formula	symmetry	system	observed	functional	remark	result
Y3Ni2ZnAl3	P-62m	-	-	SevenNet-0 (machine-learned potential)	-	volume 19.0 Å^3/atom
K2TlInSb2	No. 8	-	-	TPSSh	-	calculated bandgap energy 0.38 eV
SbAlBr6	No. 12	-	-	r2SCAN+D3(BJ)	-	volume 34.5 Å^3/atom
FeGeAl	I4mm	-	-	DFT-r2SCAN	-	E_form -0.05 eV per atom
ZnSnSeTe	No. 156	on the lattice of CdSnSeTe	-	r2SCAN+rVV10	doubtful: the gap is so narrow that the bands may be crossed or inverted	calculated E_g (direct) 0.395 eV
MgK2SiTeSe3	Cm	-	-	PBEsol+SOC	-	calculated bandgap energy 2.08 eV
ZrAgF6	No. 225	-	-	SevenNet-l3i5 (machine-learned potential)	-	E_form -2.73 eV per atom
Ta3Ti2W3	No. 71	+1.6% uniaxial strain along [001]	-	BLYP	-	electronic density of states near the Fermi level (within about 0.2 eV) 1.058 states/eV per atom
Mn4AuAl5	No. 123	-	-	PET-OMat-S (machine-learned potential)	-	bulk elastic modulus 138 GPa
VPd	P4/mmm	-	-	PET-OMat-S (machine-learned potential)	-	E_form -0.20 eV per atom
InAlPSb	No. 156	-	-	SevenNet-l3i5 (machine-learned potential)	-	Hill-averaged shear modulus G_H 24.32 GPa; isotropic Young's modulus in the Voigt–Reuss–Hill (VRH) scheme 62.62 GPa; single-crystal elastic constant C11 79.34 GPa; single-crystal elastic constant C12 30.48 GPa; single-crystal elastic constant C13 30.51 GPa; single-crystal elastic constant C33 103.3 GPa
MnGaNO	No. 29	on the lattice of ZnGaNO	-	DFT-HSE06	-	magnetization M 1.25 Bohr magnetons per atom
WO2	No. 141	-	WO2 (P21/c): volume = 11.09 Å³/atom (diffraction)	PET-MAD-S 1.6 (machine-learned potential)	-	volume 10.8 Å^3/atom
VPdPt	No. 47	-	-	DFT-r2SCAN	-	volume 14.2 Å^3/atom
LiMnAu4Zn2	No. 123	-	-	PET-OMat-S (machine-learned potential)	not the ground state	Hill-averaged shear modulus G_H 17.86 GPa; isotropic Young's modulus in the Voigt–Reuss–Hill (VRH) scheme 50.46 GPa; single-crystal elastic constant C11 152.3 GPa; single-crystal elastic constant C12 40.11 GPa; single-crystal elastic constant C13 94.01 GPa; single-crystal elastic constant C33 106.2 GPa
Li3NbS2Se2	Cmm2	-	-	SOGGA	-	volume 28.1 Å^3/atom
Co6Pt2FeNi	No. 38	-	-	DFT-r2SCAN	-	magnetization M 1.55 Bohr magnetons per atom
A15 W	-	-	-	r2SCAN+SOC	-	electronic density of states near the Fermi level (within about 0.2 eV) 0.326 states/eV per atom
Pb2SiC	R3m	-	-	DFT-PBEsol	-	E_form 0.64 eV per atom
TiV4Mo	No. 65	-	-	HISS	-	calculated bandgap energy 0.00 eV
Ta4IrCu3	No. 47	+1.5% uniaxial strain along [010]	-	HISS+SOC	-	calculated bandgap energy 0.00 eV
Pd5ZnAl2	No. 65	-	-	PET-OMat-S (machine-learned potential)	-	Hill-averaged shear modulus G_H 65.15 GPa; isotropic Young's modulus in the Voigt–Reuss–Hill (VRH) scheme 171.2 GPa; VRH Poisson's ratio 0.314; polycrystalline longitudinal sound velocity 5.101 km/s; transverse elastic wave velocity in the polycrystal 2.658 km/s; Debye temperature from elastic constants 361.8 K
Ca2TeSe2	No. 139	-	-	DFT-PBEsol	-	E_form -1.42 eV per atom
VSn2PtS8	No. 10	-3.6% uniaxial strain along [100]	-	rev-vdW-DF2	-	volume 20.3 Å^3/atom